Simulation summary

Q: What does PET-OMat-S (machine-learned potential) give for orthorhombic PbGeSiN₄ (Imma)?
A: The average volume per atom is 11.4 Å^3/atom.

Q: What does PET-OMAD-S (machine-learned potential) give for orthorhombic Al₅As₄Sb (Imm2)?
A: The average volume per atom is 24.0 Å^3/atom.

Task: estimate the DFT (LDA) result for MnGa2Se4 (I-4).
Answer: average volume per atom 23.3 Å^3/atom
In the lab, MnGa2Se4 (I-4) shows a volume of 24.76 Å³/atom (diffraction).

Task: estimate the PET-OMat-S (machine-learned potential) result for TaAl (Cmmm) (remark: doubtful: it relaxed to a cell whose proportions differ from the given one's by over 8%).
Answer: average volume per atom 16.8 Å^3/atom